Al2TeSe2 (space group Cc) | hybrid DFT (HSE06) | calculated direct gap Eg^dir: 1.83 eV
barium manganate(V) (space group R-3m) | r2SCAN+U | atomic volume: 16 Å3/atom; vs lab value: volume 15.53 Å³/atom (295 K, diffraction)
ScSbS3 (space group Pnma) | DD-RSH-CAM with spin-orbit coupling | calculated excess of the smallest direct bandgap over the fundamental bandgap at the DD-RSH-CAM level: 0.08 eV
terbium chromate(V) (space group I4_1/amd) | hybrid DFT (HSE06) | ΔEf: -2.6 eV per atom
Li4Co3Ti3Nb2O16 (space group Cm) | Boltzmann equation in r2SCAN+U (remark: without scattering by spins) | κL,max/κL,min at 300 K from the r²SCAN+U phonon BTE: 1.52 | lattice thermal conductivity along the least conductive direction at 300 K (BTE, r2SCAN+U): 2.55 W/(m·K) | average lattice thermal conductivity at 300 K from the Boltzmann transport equation with r2SCAN+U: 3.15 W/(m·K) | κl,avg at T = 300 K and grain size d = 50 nm from r²SCAN+U: 2.2 W/(m·K)
Mg4W2O9 (space group C2/c) | r2SCAN+U | bulk elastic modulus: 158 GPa
Ca3Ga2O6 (space group I4/mmm) | hybrid DFT (HSE06) | calculated energy gap: 3.4 eV
TiPd2Al3 (space group P4/mmm) | DFT (r2SCAN) | intermediate principal plasma energy normalized to the largest: 1 | solar absorptance of a flat surface: 41 % | light transmittance τv of a layer of thickness 10 nm under daylight illumination: 30 % | Q_LSP (−ε′/ε″) at 633 nm: 0.32 | reflectance R at λ = 633 nm: 57 % | reflectance difference between polarizations at 633 nm: 5 points
Pr3SbTe2 (space group Immm) | r2SCAN+rVV10 | bulk elastic modulus: 62 GPa
zirconium triselenide (space group P2_1/m) | HSE06, with r2SCAN's spin-orbit correction | calculated absorber energy bandgap (Eg) in the photodiode: 0.97 eV
BaY3F11 (space group P-1) | TASK | calculated energy gap: 9.3 eV
Zr6FeGa2 (space group P-62m), (11-21) surface | DFT (r2SCAN) | E_surf: 1.7 J m-2